r²SCANh run on Ba2Lu2O5 (Ima2) finished: atomic volume = 17.8 Å³/atom
r2SCAN run on (0 0 1) V2P surface (Pnma) finished: work function φ = 4.48 eV
r2SCAN run on KNa2AsO4 (I-42m) finished: maximum directional lattice thermal conductivity at 300 K from the Boltzmann transport equation with r2SCAN = 2.74 W/(m·K)
r²SCAN+rVV10 run on Mg2HgZn2Se5 (I-4m2) finished: largest longitudinal-mode acousto-optic figure of merit = 8.58 10⁻¹⁵ s³/kg, maximum n⁷p²/(ρv) for Brillouin scattering = 34.4 10⁻⁹ m² s/kg, mean refractive index change per unit pressure = -4.72 10⁻³ per GPa, highest photoelastic stress coefficient = 22.12 per TPa
r²SCAN+D4 run on Bi2S3 (R-3m) finished: shear modulus μ = 20 GPa, Young's modulus of elasticity = 50 GPa; vs measured: Bi2S3 (Pnma): Young's modulus = 41.5 GPa
HSEsol run on half-Heusler TiPtGe (F-43m) finished: calculated E_gap = 1.66 eV
HSE06 run on CdZn3O4 (P3m1) finished: calculated E_gap = 1.71 eV; vs measured: CdZn3O4 (alloy, P63mc): band gap = 2.46 eV (film, near-band-edge luminescence)
r2SCAN run on Hf3Ag4 (I4/mmm) finished: density ρ = 12.12 g cm⁻³, E_hull (compound itself excluded from the hull) = 27 meV per atom, cohesive energy = 4.43 eV/atom, density of states at the Fermi energy = 0.32 per eV per atom
PBEsol run on Ca2NiTeO6 (P2_1/c), temperature: 300 finished: relative contribution of four-phonon processes to the scattering of heat-carrying modes at 300 K, from the Boltzmann transport equation with the PBEsol functional = 10.1 %, MFP above which phonons contribute half of κL at 300 K from the Boltzmann transport equation with PBEsol = 28.7 nm
r2SCAN run on AgZn2AlS4 (I-42m) finished: shear modulus μ = 28 GPa, Young's modulus of elasticity = 75 GPa
r²SCAN+rVV10 run on Rb2LiNbS4 (Fddd) finished: heat of formation = -1.43 eV/atom
AMSET without the carriers' screening of phonons (r²SCAN's bands fitted to HSE06's, with spin-orbit coupling) run on ZnSiAsP (I212121) finished: hole mobility at 600 K (AMSET) = 101 cm²/Vs, S (AMSET, p = 10¹⁹ cm⁻³, T = 600 K) = 400 uV/K, hole mobility μh at 600 K along the second-highest-mobility axis (AMSET) = 99 cm²/Vs, polar optical phonon scattering rate of holes in the pure crystal at 600 K = 30.5 per ps, fraction of hole scattering due to polar phonons in the pure crystal at 600 K = 89 %, AMSET electrical conductivity at 600 K for a hole concentration of 10¹⁹ cm⁻³ = 95 S/cm
r2SCAN run on Zr4AlGe (I422) finished: middle principal plasma frequency normalised by the highest = 0.92, planar-surface αs = 45 %, visible light transmittance of a film 10 nm thick = 26 %, −ε′/ε″ (633 nm) = 0.00, reflectance R at λ = 633 nm = 51 %, polarised reflectance contrast ΔR at 633 nm = 4 points
r²SCAN+U run on K3Mn2O8 (R-3m) finished: shear modulus μ = 16 GPa, Young's modulus of elasticity = 42 GPa
r2SCAN run on Pt12Si5 (I4/m) finished: middle principal plasma frequency normalised by the highest = 1, planar-surface αs = 44 %, visible light transmittance of a film 10 nm thick = 23 %, −ε′/ε″ (633 nm) = 0.01, reflectance R at λ = 633 nm = 56 %, polarised reflectance contrast ΔR at 633 nm = 1 points
r2SCAN run on Sc5Si3 (P63/mcm) finished: atomic volume = 19.6 Å³/atom
r²SCAN+rVV10 run on La2GaGe2 (C2/m) finished: calculated E_gap = 0.00 eV
r2SCAN run on (3 3 1) Ti3Mn surface (Fm-3m) finished: work function φ = 3.78 eV
r2SCAN run on Hf4NiP (I422) finished: heat of formation = -0.72 eV/atom
HSE06 run on Zn4Se3S (P-43m) finished: calculated direct band gap = 2.64 eV
r2SCAN run on L21 Co2TaAl finished: atomic volume = 13.0 Å³/atom
rev-vdW-DF2 run on Y5CSe4 (R-3m) finished: net magnetization = 0.00 Bohr magnetons per atom
r²SCAN+rVV10 run on Sr(SCN)2 (C2/c) finished: largest longitudinal-mode acousto-optic figure of merit = 28.90 10⁻¹⁵ s³/kg, maximum n⁷p²/(ρv) for Brillouin scattering = 889.2 10⁻⁹ m² s/kg, mean refractive index change per unit pressure = 28.14 10⁻³ per GPa, highest photoelastic stress coefficient = 22.24 per TPa
r²SCAN+rVV10 run on Li2BeI4 (I-42m) finished: atomic volume = 32.9 Å³/atom
HSE06 run on YBiTe (Pnma) finished: calculated direct band gap = 0.97 eV
HSE06 run on Li5SbO5 (C2/m) finished: calculated direct band gap = 5.31 eV
r²SCAN+rVV10 run on CaS3 (Aea2) finished: density ρ = 2.58 g cm⁻³, E_hull (compound itself excluded from the hull) = 88 meV per atom, cohesive energy = 4.02 eV/atom
HSE06 run on CaFe2O4-type SrY2O4 finished: calculated direct band gap = 5.33 eV, density ρ = 5.36 g cm⁻³, E_hull (compound itself excluded from the hull) = 1 meV per atom; vs measured: band gap = 6.1 eV (vacuum-ultraviolet reflectance), density = 5.28 g/cm³ (ceramic, 298 K, bulk density of sintered sample, 98.8% dense)
HSE06+D3 run on wurtzite-stannite Cu2CdSiSe4 finished: atomic volume = 21.7 Å³/atom
isotropic Eliashberg theory in r²SCAN run on rock salt InP (Fm-3m) finished: r2SCAN-based isotropic Migdal–Eliashberg critical temperature corrected for spin-orbit interaction where applicable = 11.7 K
HSE06 run on Cs2Gd4Cu4S9 (C2/m) finished: calculated direct band gap = 1.74 eV
r2SCAN run on Mg6Ge2Si (Immm) finished: maximum directional lattice thermal conductivity at 300 K from the Boltzmann transport equation with r2SCAN = 7.11 W/(m·K), increase in κL from natural abundance to isotopically pure at 300 K in r2SCAN = 4.8 %